Computed values

Sr2CuO2Cl2 (space group I4/mmm)
functional: PBE0
lattice constant a: 3.962 Å
lattice constant c: 15.946 Å
experimental value: a = 3.97 Å

cubic ZrO2 (space group Fm-3m)
functional: BEEF-vdW
energy of formation: -3.36 eV per atom
experimental value: ZrO2 (monoclinic, P21/c): formation enthalpy = -258.1 kcal/mol

rock salt calcium monotelluride (space group No. 225)
functional: PET-OMAD, Reuss's bound at 300 K, on a structure that the potential relaxed and DFT didn't
bulk modulus: 36 GPa
experimental value: bulk modulus = 42 GPa (rock-salt)

RhGa3 (space group No. 136)
functional: HSEsol
volume: 16.8 Å³ per atom
experimental value: RhGa3 (Cmc21): volume = 15.56 Å³/atom (diffraction)

cotunnite-type strontium dihydride (space group No. 62)
functional: B3LYP
calculated least direct gap: 5.54 eV

Yb2CdS4 thiospinel
functional: OFR2
remark: in its own antiferromagnetic order
net moment: 0.00 μB per atom

CaCu5-type LaNi5 (space group P6/mmm)
functional: r2SCAN meta-GGA
isotropic shear modulus: 62.4 GPa
isotropic Poisson's ratio: 0.315
elastic constant C11: 217 GPa
elastic constant C12: 116 GPa
elastic constant C13: 96.5 GPa
elastic constant C33: 282 GPa
experimental value: shear modulus = 55.5 GPa (single crystal), Poisson's ratio = 0.31 (ultrasound), C11 = 190 GPa (hexagonal), C12 = 96.9 GPa (hexagonal), C13 = 84.8 GPa (hexagonal), C33 = 230 GPa (hexagonal)

cubic scandium sesquioxide, on the r2SCAN structure
functional: G₀W₀@r2SCAN
calculated least direct gap: 6.51 eV
experimental value: band gap = 5.9 eV (single crystal)

B32 lithium aluminide
functional: MACE-MPA-0 (a learned potential that was trained on PBE), at its own relaxed structure and not DFT's
energy of formation: -0.18 eV per atom
experimental value: formation enthalpy = -13 kcal/mol (298 K)

GdRh (space group No. 221)
functional: r2SCAN meta-GGA
net moment: 3.48 μB per atom
experimental value: GdRh (phase not stated): saturation moment per atom = 3.3 μB (4.2 K)

Th3Si2 (space group No. 127)
functional: r2SCAN+rVV10
net moment: 0.00 μB per atom

AlB2-type ZrB2 (space group P6/mmm)
functional: vdW-DF-cx
lattice constant a: 3.165 Å
lattice constant c: 3.524 Å
experimental value: a = 3.168, c = 3.523 Å (hexagonal)

cubic cadmium thioindate
functional: r2SCAN+D3
remark: of the electrons alone, at long wavelengths
refractive index: 2.52
birefringence: 0.000
experimental value: refractive index = 2.55

KF (space group Fm-3m)
functional: B3LYP
elastic constant C33: 64.4 GPa
elastic constant C44: 14.5 GPa
elastic constant C66: 14.5 GPa
experimental value: C44 = 12.32 GPa (cubic, single crystal, 295 K)

Ag7PbP3S12 (space group No. 14)
functional: rev-vdW-DF2
lattice constant a: 10.832 Å
lattice constant b: 9.804 Å
lattice constant c: 21.253 Å
cell angle β: 118.98 degrees

Mn3Al2Si3O12 (space group Ia-3d)
functional: revPBE
lattice constant a: 11.812 Å
experimental value: a = 11.608 Å (156 K, diffraction)

HoPO4 (space group I41/amd)
functional: PBE+D3
highest phonon at Γ with LO-TO splitting: 1154 cm⁻¹

Ta4AlC3 MAX phase
functional: PBE+D3
energy of formation: -0.62 eV per atom

CdTe (cadmium(II) telluride)
functional: PBE+D3
elastic constant C33: 49.8 GPa
elastic constant C44: 18.1 GPa
elastic constant C66: 18.1 GPa
experimental value: C44 = 20 GPa (single crystal)

MnPSe3 (space group R-3)
functional: PBE0
calculated band gap: 3.31 eV
experimental value: optical gap = 2.5 eV

GaSb (gallium(III) antimonide)
functional: BEEF-vdW, with its ensemble's spread
energy of formation: -0.18 eV per atom
experimental value: formation enthalpy = -41.9 kJ/mol, or -0.217 eV per atom

Ni3(BO3)2 (space group Pnnm)
functional: DFT (PBE)
volume: 9.3 Å³ per atom
experimental value: volume = 9.07 Å³/atom (diffraction)

α-Na2B4O7 (space group P-1)
functional: BEEF-vdW
volume: 11.7 Å³ per atom
experimental value: volume = 11.34 Å³/atom (298 K, diffraction)

Na2WO4 (sodium wolframate) (space group No. 227)
functional: PBE0
energy of formation: -2.17 eV per atom
experimental value: formation enthalpy = -1546.8 kJ/mol (cubic, 298 K)